{"formula": "VSe2", "case": "sheet", "xc": "PBE", "work function [eV]": 5.00}
{"formula": "MnFe3", "sg": "Pmm2", "case": "+1.6% biaxial strain in the (010) plane", "xc": "PET-OMat-S (machine-learned potential)", "volume [Å³/atom]": 10.5}
{"formula": "Mg₆SeSTe₄", "sg": "P3", "xc": "r2SCAN", "density [g/cm³]": 3.506, "mean distance to the nearest neighbour [Å]": 2.616, "lattice constant a [Å]": 7.647, "lattice constant c [Å]": 7.175, "mean distance from the Mg site to its 4 nearest neighbours [Å]": 2.706}
{"formula": "SrBaRu₂O₆", "sg": "Fm-3m", "case": "-4.5% biaxial strain in the (001) plane", "xc": "PBEsol", "density of states within about 0.2 eV of the Fermi level [states/eV per atom]": 0.715, "largest spin moment on one atom [μB]": 0.000}
{"formula": "Cr₄Ru₃CoPb₄", "sg": "Imm2", "xc": "PBE", "energy of formation [eV/atom]": 0.50}
{"formula": "Sn3S4Se2", "sg": "P-3m1", "case": "+1.5% biaxial strain in the (0001) plane", "xc": "MACE-MPA-0+D3(BJ) (machine-learned potential)", "volume [Å³/atom]": 24.2}
{"formula": "Al₄HfZrC₅", "sg": "R3m", "case": "+1.5% biaxial strain in the (0001) plane", "xc": "r2SCAN", "density of states within about 0.4 eV of the Fermi level [states/eV per atom]": 0.143, "energy relative to the unstrained cell [meV/atom]": 7.810, "mean in-plane stress, positive in tension [GPa]": 6.941}
{"formula": "ZrTiTaN3", "sg": "P-3m1", "case": "P-3m1 order with 33% unlike pairs", "xc": "PBEsol", "energy of formation [eV/atom]": -1.67}
{"formula": "beta′-MgAg", "case": "at 4 GPa", "xc": "PBE+D3", "volume [Å³/atom]": 17.5, "measured": "MgAg (Pm-3m) at ambient pressure: volume = 18.00 Å³/atom (diffraction)"}
{"formula": "BePbAs₂", "sg": "R3m", "xc": "PBE", "energy of formation [eV/atom]": 0.06}
{"formula": "NbTe₂", "case": "two-dimensional crystal", "xc": "PBE", "work function [eV]": 4.64}
{"formula": "CuZnO2", "sg": "P-6m2", "xc": "PBE", "remark": "without LO-TO splitting", "top optical phonon [cm-1]": 419}
{"formula": "GeSc₂Te₄", "sg": "I-4m2", "xc": "LDA", "volume [Å³/atom]": 27.3}
{"formula": "Sc2Ge2Se5", "sg": "P-3m1", "xc": "LDA", "hole mass (harmonic mean over directions) [m_e]": 0.856}
{"formula": "Cs3Bi2Br9", "sg": "P-3m1", "case": "+4.5% uniaxial strain along [1-100]", "xc": "PET-MAD-S 1.6 (machine-learned potential)", "volume [Å³/atom]": 40.4, "measured": "unstrained Cs3Bi2Br9 (P-3m1): volume = 38.79 Å³/atom (diffraction)"}
{"formula": "monoclinic LiYO₂", "sg": "P2₁/c", "xc": "PBE", "shortest distance from Li to its first shell of neighbours [Å]": 1.902, "longest distance from Li to its first shell of neighbours [Å]": 1.999}